DFT results

CdBe3Te4 (I-42m) / PET-MAD-S 1.6 (machine-learned potential) / polycrystalline shear modulus in the Voigt-Reuss-Hill approximation 29.20 GPa / Hill Young's modulus EH 73.52 GPa / C11 78.75 GPa / C12 37.69 GPa / C13 37.60 GPa / C33 74.63 GPa
Rb4Cd4O2Se3S (P1) / MACE-MPA-0 (machine-learned potential) / polycrystalline shear modulus in the Voigt-Reuss-Hill approximation 11.65 GPa / Hill Young's modulus EH 29.74 GPa / largest normal-mode wavenumber at the simulation cell's Brillouin-zone center 507.6 cm^-1 / ΔE_mix vs. C2/m Rb2Cd2OSe2 and C2/m Rb2Cd2OS2 -0.177 meV atom⁻¹ / νH 0.276 / polycrystalline longitudinal sound velocity 2.846 km/s
ZrFeNi3Pd (R3m) / PET-OMat-S (machine-learned potential) / polycrystalline shear modulus in the Voigt-Reuss-Hill approximation 73.51 GPa / Hill Young's modulus EH 190.4 GPa / largest normal-mode wavenumber at the simulation cell's Brillouin-zone center 371.6 cm^-1 / νH 0.295 / polycrystalline longitudinal sound velocity 5.408 km/s / transverse sound velocity vt of the polycrystalline aggregate 2.915 km/s
Ru8Si3Ge9 (P1) / PET-MAD-S 1.6 (machine-learned potential) / polycrystalline shear modulus in the Voigt-Reuss-Hill approximation 85.44 GPa / Hill Young's modulus EH 218.0 GPa / largest normal-mode wavenumber at the simulation cell's Brillouin-zone center 404.5 cm^-1 / νH 0.276 / polycrystalline longitudinal sound velocity 5.667 km/s / transverse sound velocity vt of the polycrystalline aggregate 3.152 km/s
Al6P5As (C2) / HSE06 / polycrystalline shear modulus in the Voigt-Reuss-Hill approximation 49.89 GPa / Hill Young's modulus EH 125.9 GPa / νH 0.262 / HV (empirical estimate) 7.533 GPa / polycrystalline longitudinal sound velocity 7.723 km/s / transverse sound velocity vt of the polycrystalline aggregate 4.386 km/s
Hf5In2 (C2/m) / MACE-MPA-0 (machine-learned potential) / polycrystalline shear modulus in the Voigt-Reuss-Hill approximation 37.84 GPa / Hill Young's modulus EH 100.1 GPa / νH 0.323 / polycrystalline longitudinal sound velocity 3.469 km/s / transverse sound velocity vt of the polycrystalline aggregate 1.775 km/s / elastic Debye temperature θD 210.8 K
Ba3ZrFe2O9 (P-3m1) / PBEsol / polycrystalline shear modulus in the Voigt-Reuss-Hill approximation 90.74 GPa / Hill Young's modulus EH 228.0 GPa / C11 283.4 GPa / C12 96.05 GPa / C13 86.53 GPa / C33 297.8 GPa
Ga2S2Se (I41md) / PET-OMat-S (machine-learned potential) / polycrystalline shear modulus in the Voigt-Reuss-Hill approximation 19.40 GPa / Hill Young's modulus EH 46.34 GPa / C11 62.32 GPa / C12 7.85 GPa / C13 11.15 GPa / C33 44.53 GPa
La4Pd3PtP2As2O4 (Fmm2) / MACE-MPA-0 (machine-learned potential) / polycrystalline shear modulus in the Voigt-Reuss-Hill approximation 33.80 GPa / Hill Young's modulus EH 89.68 GPa / largest normal-mode wavenumber at the simulation cell's Brillouin-zone center 494.9 cm^-1 / ΔE_mix vs. P4mm La2Pd2PAsO2 and P4mm La2Pt2PAsO2 -5.888 meV atom⁻¹ / νH 0.327 / polycrystalline longitudinal sound velocity 4.115 km/s
TaNb3Pt8 (Immm) / PET-OMat-S (machine-learned potential) / polycrystalline shear modulus in the Voigt-Reuss-Hill approximation 69.12 GPa / Hill Young's modulus EH 188.5 GPa / largest normal-mode wavenumber at the simulation cell's Brillouin-zone center 197.5 cm^-1 / νH 0.363 / polycrystalline longitudinal sound velocity 4.363 km/s / transverse sound velocity vt of the polycrystalline aggregate 2.021 km/s
CaCu2P2 (P4/nmm) / MACE-MPA-0 (machine-learned potential) / polycrystalline shear modulus in the Voigt-Reuss-Hill approximation 24.81 GPa / Hill Young's modulus EH 67.76 GPa / C11 128.7 GPa / C12 54.27 GPa / C13 64.84 GPa / C33 131.7 GPa
CaSnO3 (Cmcm) / rigid-ion Morse (force field) / polycrystalline shear modulus in the Voigt-Reuss-Hill approximation 78.45 GPa / Hill Young's modulus EH 200.6 GPa / νH 0.278 / polycrystalline longitudinal sound velocity 6.725 km/s / transverse sound velocity vt of the polycrystalline aggregate 3.727 km/s / elastic Debye temperature θD 537.5 K [measured: CaSnO3 (Pnma): shear modulus 89.3 GPa (powder, ultrasonic interferometry); CaSnO3 (orthorhombic, Pnma): longitudinal speed of sound 6.97 km/s (polycrystal), transverse speed of sound 4.02 km/s (polycrystal)]
Zr4NiCu (P4/mcc) / EAM (force field) / polycrystalline shear modulus in the Voigt-Reuss-Hill approximation 31.79 GPa / Hill Young's modulus EH 87.53 GPa / C11 138.2 GPa / C12 121.0 GPa / C13 96.72 GPa / C33 159.0 GPa
Hf4Zr8AgAu3 (I4/mmm) / SevenNet-l3i5 (machine-learned potential) / polycrystalline shear modulus in the Voigt-Reuss-Hill approximation 29.51 GPa / Hill Young's modulus EH 81.01 GPa / largest normal-mode wavenumber at the simulation cell's Brillouin-zone center 171.8 cm^-1 / ΔE_mix vs. P4/mmm HfZr2Ag and P4/mmm HfZr2Au 2.900 meV atom⁻¹ / νH 0.373 / polycrystalline longitudinal sound velocity 3.754 km/s
cubic antiperovskite Ca3SiO / BEEF-vdW / polycrystalline shear modulus in the Voigt-Reuss-Hill approximation 49.89 GPa / Hill Young's modulus EH 116.2 GPa / C11 124.6 GPa / C12 24.26 GPa / C44 49.70 GPa / νH 0.164
YAgIn5 (P4/mmm) / PET-OMAD-S (machine-learned potential) / polycrystalline shear modulus in the Voigt-Reuss-Hill approximation 15.57 GPa / Hill Young's modulus EH 42.85 GPa / C11 80.08 GPa / C12 36.50 GPa / C13 52.90 GPa / C33 78.53 GPa
Mg2Rh2Zn (P4/mbm) / PBEsol / polycrystalline shear modulus in the Voigt-Reuss-Hill approximation 42.20 GPa / Hill Young's modulus EH 112.2 GPa / C11 174.1 GPa / C12 119.6 GPa / C13 83.35 GPa / C33 114.2 GPa
Be6Mn8Si6O24SeS (P23) / HSE06 (remark: not the ground state) / polycrystalline shear modulus in the Voigt-Reuss-Hill approximation 48.78 GPa / Hill Young's modulus EH 129.3 GPa / maximum atom-resolved spin moment 4.344 Bohr magnetons / ΔE_mix vs. P-43n Be3Mn4Si3O12S and P-43n Be3Mn4Si3O12Se 0.694 meV atom⁻¹ / νH 0.325 / polycrystalline longitudinal sound velocity 7.512 km/s
MgPb3S4 (R-3m) / PBEsol / polycrystalline shear modulus in the Voigt-Reuss-Hill approximation 31.86 GPa / Hill Young's modulus EH 81.91 GPa / C11 97.91 GPa / C12 41.30 GPa / C13 49.00 GPa
ZrGeO4 (P4/nbm) / r2SCAN / polycrystalline shear modulus in the Voigt-Reuss-Hill approximation 87.46 GPa / Hill Young's modulus EH 233.8 GPa / νH 0.337 / polycrystalline longitudinal sound velocity 7.632 km/s / transverse sound velocity vt of the polycrystalline aggregate 3.786 km/s / elastic Debye temperature θD 580.8 K
Ti8Ta4Co3Ni (I4/mmm) / MACE-MPA-0 (machine-learned potential) / polycrystalline shear modulus in the Voigt-Reuss-Hill approximation 32.37 GPa / Hill Young's modulus EH 90.90 GPa / largest normal-mode wavenumber at the simulation cell's Brillouin-zone center 248.0 cm^-1 / ΔE_mix vs. P4/mmm Ti2TaNi and P4/mmm Ti2TaCo 1.708 meV atom⁻¹ / νH 0.404 / polycrystalline longitudinal sound velocity 4.709 km/s
Ta3Nb8 (C2/m) / PET-OMat-S (machine-learned potential) / polycrystalline shear modulus in the Voigt-Reuss-Hill approximation 13.53 GPa / Hill Young's modulus EH 39.55 GPa / νH 0.462 / polycrystalline longitudinal sound velocity 4.235 km/s / transverse sound velocity vt of the polycrystalline aggregate 1.129 km/s / elastic Debye temperature θD 145.6 K
AgBiSb2Te4 (I4/mmm) / MACE-MPA-0 (machine-learned potential) / polycrystalline shear modulus in the Voigt-Reuss-Hill approximation 16.89 GPa / Hill Young's modulus EH 44.70 GPa / C11 96.93 GPa / C12 18.47 GPa / C13 14.58 GPa / C33 90.00 GPa
Ca5RhPd4 (P4/mmm) / SevenNet-l3i5 (machine-learned potential) / polycrystalline shear modulus in the Voigt-Reuss-Hill approximation 18.92 GPa / Hill Young's modulus EH 51.53 GPa / C11 81.67 GPa / C12 52.70 GPa / C13 52.20 GPa / C33 80.82 GPa
Mn2Fe2Co (Fmmm) / PET-OMat-S (machine-learned potential) / polycrystalline shear modulus in the Voigt-Reuss-Hill approximation 79.57 GPa / Hill Young's modulus EH 203.1 GPa / νH 0.276 / polycrystalline longitudinal sound velocity 5.556 km/s / transverse sound velocity vt of the polycrystalline aggregate 3.089 km/s / elastic Debye temperature θD 458.2 K
Si3Ge2Sn (I-4m2) / GFN1-xTB (tight binding) / polycrystalline shear modulus in the Voigt-Reuss-Hill approximation 33.51 GPa / Hill Young's modulus EH 87.89 GPa / C11 131.1 GPa / C12 41.31 GPa / C13 60.34 GPa / C33 112.4 GPa
Ba4GeTeI2 (P2/m) / r2SCAN / polycrystalline shear modulus in the Voigt-Reuss-Hill approximation 12.45 GPa / Hill Young's modulus EH 31.36 GPa / νH 0.259 / polycrystalline longitudinal sound velocity 2.873 km/s / transverse sound velocity vt of the polycrystalline aggregate 1.638 km/s / elastic Debye temperature θD 152.5 K
AuAsO4 (I-4) / HSE06 / polycrystalline shear modulus in the Voigt-Reuss-Hill approximation 36.78 GPa / Hill Young's modulus EH 89.90 GPa / C11 194.3 GPa / C12 -41.18 GPa / C13 37.81 GPa / C33 57.01 GPa
Mg2Au3AgHg3 (Cm) / MACE-MPA-0 (machine-learned potential) / polycrystalline shear modulus in the Voigt-Reuss-Hill approximation 12.80 GPa / Hill Young's modulus EH 36.02 GPa / largest normal-mode wavenumber at the simulation cell's Brillouin-zone center 191.9 cm^-1 / νH 0.408 / polycrystalline longitudinal sound velocity 2.539 km/s / transverse sound velocity vt of the polycrystalline aggregate 1.003 km/s
LaAuAsH (P3m1) / PET-OMat-S+D3(BJ) (machine-learned potential) / polycrystalline shear modulus in the Voigt-Reuss-Hill approximation 43.09 GPa / Hill Young's modulus EH 110.8 GPa / C11 174.8 GPa / C12 70.83 GPa / C13 58.07 GPa / C33 94.81 GPa
Hg2Zn8S2Te5Se3 (C2) / PET-MAD-S 1.6 (machine-learned potential) / polycrystalline shear modulus in the Voigt-Reuss-Hill approximation 24.13 GPa / Hill Young's modulus EH 62.81 GPa / largest normal-mode wavenumber at the simulation cell's Brillouin-zone center 274.9 cm^-1 / ΔE_mix vs. I-4m2 HgZn4SSe4 and I-4m2 HgZn4STe4 12.73 meV atom⁻¹ / νH 0.301 / polycrystalline longitudinal sound velocity 3.784 km/s
MgPd7Sb2As2 (C2/m) / PET-MAD-S 1.6 (machine-learned potential) / polycrystalline shear modulus in the Voigt-Reuss-Hill approximation 30.86 GPa / Hill Young's modulus EH 84.08 GPa / νH 0.362 / polycrystalline longitudinal sound velocity 4.118 km/s / transverse sound velocity vt of the polycrystalline aggregate 1.914 km/s / elastic Debye temperature θD 240.1 K